Calculated properties

ThCr2Si2-type SrRh2As2, uniaxial strain ∥ [001]: +2.4% by r2SCAN → density of states within about 0.2 eV of the Fermi level 0.561 states/eV per atom, energy relative to the unstrained cell 1.673 meV/atom, uniaxial stress, positive in tension 1.360 GPa
LiAg2Si (space group Fm-3m, No. 225), at the lattice parameters of LiCu2Si by r2SCAN → mean distance to the nearest neighbour 2.468 Å, mean distance from the Ag site to its 8 nearest neighbours 2.468 Å
AgCuSi (space group P-6m2, No. 187) by SevenNet-0 (machine-learned potential) (remark: doubtful: it relaxed to a cell whose proportions differ from the given one's by over 8%) → shear modulus (Hill average) 17.43 GPa, Young's modulus (Hill average) 49.53 GPa, elastic constant C11 174.0 GPa, elastic constant C12 128.3 GPa, elastic constant C13 88.94 GPa, elastic constant C33 91.11 GPa
Y2Ni2Te (space group P-6m2, No. 187), +1% (0001) biaxial strain by PBEsol → lowest optical phonon at the zone centre (negative if imaginary) 83.37 cm⁻¹
CuZnGe (space group F-43m) by r2SCAN → phonon-limited resistivity at 300 K 8.0 μΩ cm
Zr3WSi2 (space group Fmm2, No. 42) by PBEsol → longitudinal speed of sound in a polycrystal 6.116 km/s, transverse speed of sound in a polycrystal 3.605 km/s, elastic Debye temperature 459.3 K
Ti4Mg3 (space group P6/mmm, No. 191) by r2SCAN → formation energy 0.32 eV per atom
scandium oxysulfide (Sc2O2S) (space group P-3m1, No. 164) by r2SCAN → lattice constant a 3.541 Å, lattice constant c 6.268 Å, density 3.757 g/cm³, mean distance to the nearest neighbour 2.233 Å, shortest distance from O to its first shell of neighbours 2.112 Å, longest distance from O to its first shell of neighbours 2.154 Å
cobalt monoboride (CoB) (space group Pnma, No. 62), +1.5% (010) biaxial strain by TM → volume 7.7 Å³ per atom; vs experiment: unstrained CoB (Pnma): volume 7.86 Å³/atom (diffraction)
Sb2OSSe (space group C2/m, No. 12) by BEEF-vdW → electron effective mass 0.41 electron masses
Mg2ZnCd3O6 (space group P1) by PBEsol → formation energy -1.62 eV per atom
ZrCoGe2Si2 (space group R3m, No. 160) by SevenNet-l3i5 (machine-learned potential) → shear modulus (Hill average) 39.15 GPa, Young's modulus (Hill average) 106.4 GPa, elastic constant C11 156.9 GPa, elastic constant C12 108.3 GPa, elastic constant C13 97.26 GPa, elastic constant C33 223.7 GPa